| Formula | Symmetry | System | measured | Theory | Result |
|---|---|---|---|---|---|
| monoclinic NbO(SeO3)F | P21/c | - | - | r2SCAN+rVV10 | ΔH_f -2.1 eV/atom |
| alpha-WO3(001) surface | P4/ncc | - | - | r2SCAN+rVV10 | surface energy per unit area 0.5 J m⁻² |
| AlGe5Bi2 | C2/m | - | - | r2SCAN+rVV10 | ΔH_f 0.1 eV/atom |
| MnP-type FeAs | Pnma | j: 1.2, double counting: fixed, bands: pbesol, kelvin: 600 | FeAs (Pnma): band gap 0 eV (metallic, no gap) | PBEsol+DMFT at 600 K with J = 1.2 eV and a fixed double counting, paramagnetic | paramagnetic DMFT band gap 0.0 eV; m*/m_DFT from DMFT 3.35; γ_DMFT per f.u. 23.5 mJ/(mol K²); maximum persistent local magnetic moment along one axis in the paramagnetic state (DMFT) 1.31 μB; largest equal-time local moment ⟨m_z²⟩^(1/2) from dynamical mean-field theory (DMFT) 2.17 μB |
| cubic Fe2VGe | Fm-3m | - | - | GGA-PBEsol | ΔH_f -0.3 eV/atom |
| Ru2Nb2O5 | P21/m | - | - | r²SCAN | calculated band gap 0.0 eV |
| SrGaO | P4/nmm | - | - | r²SCAN | net spin moment 0.0 μB/atom |
| trigonal TaOsC | P3 | - | - | r²SCAN | net spin moment 0.0 μB/atom |